Computed values

chromium tantalum niobium carbide (CrTa4NbC6) (space group P2/m, #10)
functional: r²SCAN
N(E) within ~0.4 eV of EF: 0.299 states/eV per atom
spin polarization near EF: 2.15 %
VRH shear modulus G: 212.2 GPa
E_Hill: 517.3 GPa
largest atomic spin magnetic moment: 2.369 μB
VRH Poisson's ratio: 0.219

W3CAs (space group Cmcm)
functional: PET-OMAD-S (machine-learned potential)
remark: doubtful: the cell is unstable against strain in DFT
incompressibility: 240 GPa

C7H5P (space group Pc)
functional: r²SCAN+D3(BJ)
effective mass of electrons: 2.16 m_0

cesium silver bismuth bromide double perovskite, at 4.5 GPa
functional: LDA
effective mass of electrons: 0.27 m_0

CdIn4P4S (space group R3m, #160)
functional: GGA-PBEsol
average volume per atom: 25.3 Å³ per atom

B19 MoRh (space group Pmma, #51), (100)-plane biaxial strain: +2%, cell clamped out of plane
functional: SCAN
calculated band gap: 0.00 eV
experiment: unstrained MoRh (phase not stated): band gap 0 eV (a metal, no gap)

SnGeSe2 (space group Pmn2_1, #31)
functional: MACE-MPA-0 (machine-learned potential)
remark: doubtful: it includes the strain energy of another functional's geometry
relative energy vs. P21/c ordering: 3.835 meV atom⁻¹

SnGeSi4N8 (space group Pm)
functional: GFN1-xTB (tight binding)
effective mass of electrons: 1.52 m_0

thiophosphoryl fluoride (space group Pmn2_1, #31)
functional: SevenNet-0+D3(BJ) (machine-learned potential)
remark: doubtful: it relaxed to a cell whose proportions differ from the given one's by over 8%
formation enthalpy: -1.94 eV/atom

Mn2GeAl (space group P4/mmm, #123)
functional: HSE06
N(E) within ~0.2 eV of EF: 0.446 states/eV per atom
spin polarization near EF: -56.03 %
largest atomic spin magnetic moment: 3.234 μB

NpRu2Si2 (space group I4/mmm)
functional: r²SCAN
average volume per atom: 16.8 Å³ per atom
experiment: volume 16.33 Å³/atom (diffraction)

strontium orthostannate (space group Fddd, #70)
functional: DD-r²SCANH
onset energy of strong light absorption (abs. coeff. 10/μm): 5.998 eV
power reflection coefficient at 589 nm: 6.980 %
refractive index at 589 nm: 1.718
k (589 nm): 0.000
refractive index at 193 nm: 2.047
k (193 nm): 0.242